Formula & Space group & Functional & Average volume per atom [Å³/atom] & experiment \\
\hline
rhombohedral KNbO3 & R3m & PBEsol & 13 & KNbO3 (P4mm): volume = 12.98 Å³/atom (diffraction) \\